Simulation summary

- Pb2NiF6 (P-3m1): rSCAN largest spin moment on one atom 1.736 μB
- CsMnSb (P4/nmm): LDA (VWN) largest spin moment on one atom 3.698 μB [measured: ordered moment = 4.31 μB (powder, for Mn, 10 K, neutron diffraction)]
- monoclinic MoNbTi2Se8 (Cm, #8), +1.5% biaxial strain in the (100) plane: HISS largest spin moment on one atom 0.538 μB
- trigonal ReLi4Cs2O6 (P-3m1, #164): HSE06 hybrid DFT (remark: doubtful: two programs disagree under PBEsol) largest spin moment on one atom 0.448 μB
- tetragonal LaFeO3 (lanthanum ferrite) (P4/mbm, #127): PBEsol+U largest spin moment on one atom 4.086 μB [measured: LaFeO3 (Pnma): ordered moment = 4.65 μB (for Fe, 43 K, neutron powder diffraction)]
- C10H24N2NiO6 (C2): HSE06 hybrid DFT largest spin moment on one atom 1.742 μB
- orthorhombic Zn3FeO4 (Amm2, #38), spins parallel: PBEsol+U largest spin moment on one atom 3.749 μB
- CrSeBr (C2/m), spins up-up-down: GAM largest spin moment on one atom 3.310 μB, energy relative to the parallel start 129.2 meV per Cr atom
- BaCuNiF6 (C2): PBEsol+U (remark: doubtful: the run may have ended in a false, metastable or unconverged electronic or spin state) largest spin moment on one atom 1.788 μB
- orthorhombic IrF4 (iridium tetrafluoride) (Fdd2, #43): SCAN+rVV10 largest spin moment on one atom 0.697 μB
- orthorhombic ErTeBr (Pmmn, #59), on the lattice of ErSeBr: HSE06+D3(BJ) largest spin moment on one atom 2.960 μB
- tetragonal MnLi2Cl4 (I-4, #82), spins parallel: DD-r²SCANH largest spin moment on one atom 4.578 μB
- orthorhombic ReCl4 (rhenium tetrachloride) (Cmmm, #65): BEEF-vdW largest spin moment on one atom 2.053 μB
- orthorhombic TaSn2MnO8 (Immm, #71): r2SCAN meta-GGA largest spin moment on one atom 3.475 μB
- Au4CoSn2S7 (C2): mBEEF (remark: not the ground state) largest spin moment on one atom 2.419 μB
- K2LiTiCl6 (P-3m1): DFT (PBEsol) largest spin moment on one atom 0.823 μB
- monoclinic C4H8CuN2O4 (P2_1/c, #14), at 4 GPa: r²SCAN+rVV10 largest spin moment on one atom 0.640 μB
- monoclinic IrTiHf2O8 (C2/m, #12), -4.5% biaxial strain in the (001) plane, other dimensions held: HSE06 hybrid DFT largest spin moment on one atom 0.708 μB
- rhombohedral AlCr2YO6 (R3, #146), R3 order with 62% unlike pairs: r²SCAN+rVV10 (remark: not the ground state) largest spin moment on one atom 2.587 μB, energy relative to the R3 order with 100% unlike pairs -2.207 meV/atom
- wolframite-type nickel molybdate, at 20 GPa: DFT (PBEsol) largest spin moment on one atom 1.333 μB [measured: NiMoO4 (C2/m) at ambient pressure: ordered moment = 1.62 μB (for Ni, 1.5 K, neutron powder diffraction)]
- trigonal MnMgF6 (P312, #149): AM05 largest spin moment on one atom 2.652 μB
- rhombohedral MnTiF6 (manganese hexafluorotitanate) (R-3, #148): TASK largest spin moment on one atom 4.683 μB
- cubic Al4CoCdO8 (F-43m, #216): B1WC largest spin moment on one atom 2.655 μB
- tetragonal RhRb5SeO2 (P4/mmm, #123): DFT-LDA largest spin moment on one atom 1.260 μB
- triclinic CuS2C2O6F6 (P-1, #2), -1.5% uniaxial strain along [010]: rev-vdW-DF2 largest spin moment on one atom 0.659 μB, energy relative to the unstrained cell 0.592 meV/atom, uniaxial stress, positive in tension -0.480 GPa
- triclinic C12H10CuN12 (P-1, #2), +1.5% biaxial strain in the (001) plane: PBE0-1/3 largest spin moment on one atom 0.786 μB
- rhombohedral CeRbS2 (R-3m, #166): DFT (PBEsol) largest spin moment on one atom 0.914 μB
- Ca2VCrF10 (P-1), at 6 GPa: OFR2 largest spin moment on one atom 2.818 μB
- Na3PuO4 (Fmmm), +1.2% biaxial strain in the (001) plane: DFT (PBEsol) largest spin moment on one atom 2.623 μB, energy relative to the unstrained cell 1.502 meV/atom, mean in-plane stress, positive in tension 1.498 GPa
- beta-chromium phosphate, spins ferromagnetic: DFT (PBEsol) largest spin moment on one atom 2.795 μB [measured: CrPO4 (Cmcm): ordered moment = 2.55 μB (for Cr, 5 K, powder neutron diffraction)]
- KTlMnSnI6 (R3), on the lattice of TlAgMnSnI6: LAK largest spin moment on one atom 4.446 μB
- InMnGaCl6 (P312), spins alternating (0001) planes: HSE06 hybrid DFT largest spin moment on one atom 4.549 μB